Crystal  Space group  Case  lab value  Method  Remark  Result
intermetallic Ca2Ag  P-62m  -  -  r²SCAN  -  ΔEf -0.22 eV per atom
La4AuAg2Ga  R-3m  (10-10) surface, 4.6 Å film  -  HSE06  doubtful  near-Fermi-level density of states (DOS, window half-width ≈ 0.2 eV) 0.868 states/eV per atom
PtRh2S4 (platinum rhodium sulfide)  I4_1/amd  neutral point defect Pt_Rh, 28-atom cell  -  GGA-PBEsol  -  near-Fermi-level density of states (DOS, window half-width ≈ 0.4 eV) 0.493 states/eV per atom
Mg2AlIn3Te8 (magnesium aluminum indium telluride)  C2  -  -  HSE06  -  crystal density 4.860 g/cm^3; average nearest-neighbour interatomic distance 2.719 Å; lattice parameter a 8.862 Å; cell parameter along the b axis 12.57 Å; c lattice constant 8.836 Å; cell angle beta (conventional cell) 90.25 °
(001)-oriented ScSeS surface  C2/m  15.1 Å film  -  LDA  doubtful: it includes the strain energy of another functional's geometry  surface formation energy 0.53 J/m²
KVCl6 (potassium vanadium chloride)  F-43m  (110) surface, 17.0 Å film  -  HSE06  -  electron affinity (EA) 6.17 eV
CaMnIrGe2  I-4m2  -  -  r²SCAN  -  ΔEf -0.62 eV per atom
InAuNiSn  C2/m  -  -  MACE-MPA-0 (machine-learned potential)  -  polycrystalline shear modulus in the Voigt-Reuss-Hill approximation 30.73 GPa; polycrystalline Young's modulus (Hill) 82.12 GPa; VRH Poisson's ratio 0.336; vL (polycrystal) 3.531 km s⁻¹; aggregate shear-wave velocity VS 1.754 km s⁻¹; Debye temperature from elastic constants 214.7 K
zircon-type lutetium orthovanadate  -  point defect Ta_Lu, 1 in 6  undoped LuVO4 (I41/amd): band gap 3.79 eV (normal-incidence reflectance maximum)  GGA-PBEsol  doubtful: the moment doesn't fit the electron count, so bands are partly filled on this k-mesh  calculated widest DOS gap near the Fermi level EF 2.664 eV; calculated energy separation between the highest filled and lowest empty states 0.000 eV
(110)-oriented intermetallic Ru4Ir4Co surface  I4/mmm  11.3 Å film  -  HSE06  -  near-Fermi-level density of states (DOS, window half-width ≈ 0.2 eV) 0.804 states/eV per atom
MgCoAs (magnesium cobalt arsenide)  Pnma  (010) surface, 9.8 Å film  -  LDA  doubtful: it includes the strain energy of another functional's geometry  surface formation energy 1.38 J/m²
Rb3PdF5 (rubidium palladium fluoride)  P4/mbm  -  -  HSE06  -  calculated widest DOS gap near the Fermi level EF 4.682 eV; calculated energy separation between the highest filled and lowest empty states 4.682 eV
WMoCrC3 (tungsten molybdenum chromium carbide)  P3m1  (11-20) surface, 5.7 Å film  -  HSE06  -  near-Fermi-level density of states (DOS, window half-width ≈ 0.2 eV) 0.372 states/eV per atom
(100)-oriented epsilon1-copper germanide surface  Pmmn  4.2 Å film  -  r²SCAN  -  average nearest-neighbour interatomic distance 2.558 Å; film thickness measured between the outermost atomic centers 2.225 Å; minimum distance between any two atoms 2.553 Å
TaWMoSe6 (tantalum tungsten molybdenum selenide)  Cm  two-dimensional crystal, 2 layers  -  optB88-vdW  -  near-Fermi-level density of states (DOS, window half-width ≈ 0.2 eV) 0.425 states/eV per atom
Ge11C  C2  -  -  PET-MAD-S 1.6 (machine-learned potential)  -  Debye temperature from elastic constants 337.8 K
(001)-oriented intermetallic Ru5AuGa6 surface  Immm  19.1 Å film  -  optB88-vdW  -  calculated bandgap energy 0.00 eV
InGa2Al5N8  Pmm2  neutral N vacancy (site 2 of 6), 32-atom cell, from the pure elements  -  SevenNet-l3i5 (machine-learned potential)  -  energy of formation 3.28 eV
La2Ni2GeSi  P-6m2  neutral point defect V_Ni (next to 3 Ge), 24-atom cell  -  r2SCAN+rVV10  -  near-Fermi-level density of states (DOS, window half-width ≈ 0.4 eV) 0.832 states/eV per atom
intermetallic Y3AgZn2  P4/mmm  -  -  PET-OMAD-S (machine-learned potential)  -  V/N 22.2 Å^3/atom
CaMo6Te6 (calcium molybdenum telluride)  P-6  neutral point defect Ca_Mo (site 1 of 2), 26-atom cell, from the pure elements  -  PET-OMat-S (machine-learned potential)  -  energy of formation 0.68 eV
Hf4TiS4Se6  P3m1  neutral Se interstitial, 45-atom cell, from the pure elements  -  r2SCAN+D3(BJ)  -  energy of formation 1.89 eV
Mo2TiSe3Te3  Cm  -  -  r2SCAN+rVV10  -  ΔEf -0.63 eV per atom
(100)-oriented FrAuI2Cl surface  I4/mmm  8.1 Å film  -  PET-MAD-S 1.6 (machine-learned potential)  -  surface formation energy 0.19 J/m²